First-principles data

Within HSE06, Ag<sub>5</sub>Ti<sub>3</sub> (Amm2, orthorhombic) is found to have a volume of 17.4 Å³ per atom.
Within r2SCAN, P<sub>3</sub>PdZr<sub>2</sub> (P-4m2, tetragonal) is found to have a volume of 17.3 Å³ per atom.
BaNi3Zn2 (P6/mmm) was studied in rev-vdW-DF2, where its volume equals 16.3 Å³ per atom.
Within HISS, Au<sub>3</sub>In (Pm-3m, cubic) is found to have a volume of 18.3 Å³ per atom. Measurements on Au3In (Pmmn) find a volume of 17.98 Å³/atom (diffraction).
Within PET-OMat-S (machine-learned potential), CaP<sub>2</sub>PdRh (I-4m2, tetragonal) is found to have a volume of 16.4 Å³ per atom.
CuNbZn<sub>2</sub> (P4/mmm, tetragonal) was studied in r2SCAN-L, where its volume equals 14.4 Å³ per atom.
Within HISS, TaVNi6 (Cmmm) (+1% uniaxial strain along [100]) is found to have a volume of 11.3 Å³ per atom.
Li<sub>2</sub>O<sub>4</sub>Rb<sub>2</sub>Th (C2/m, monoclinic) was studied in r2SCAN, where its volume equals 17.2 Å³ per atom.
Within rMS-RPBEl, As<sub>2</sub>In<sub>3</sub>P (Imm2, orthorhombic) is found to have a volume of 28.2 Å³ per atom.
anatase TiO2 (I41/amd) was studied in LDA, where its volume equals 11.0 Å³ per atom. As measured, it has a volume of 11.37 Å³/atom (298 K, diffraction).
Within HSE06, Zn4OTe3 (P-43m) (+1.5% biaxial strain in the (001) plane) is found to have a volume of 24.0 Å³ per atom.
Within PBEsol, Ba<sub>2</sub>F<sub>2</sub>OSe<sub>2</sub>V<sub>2</sub> (I4/mmm, tetragonal) (uniaxial strain ∥ [100]: -1.5%) (remark: not the ground state; doubtful) is found to have a volume of 17.8 Å³ per atom.